CsCl-type NiTi / LDA / mean atomic volume: 12.7 Å³ per atom; vs experiment: NiTi (P21/m): volume 13.69 Å³/atom (diffraction)
TaWC2 [P4/mmm], +2.4% biaxial strain in the (001) plane, other dimensions held / PBEsol (remark: doubtful) / total energy per atom referenced to zero strain: 33.04 meV atom⁻¹
CsPbClBr2 [P4/mmm], -3% uniaxial strain along [100] / PET-OMAD-S (machine-learned potential) / mean atomic volume: 38.0 Å³ per atom
SnZrSr2O6 [Amm2] / PBEsol / formation energy from the elements: -2.86 eV atom⁻¹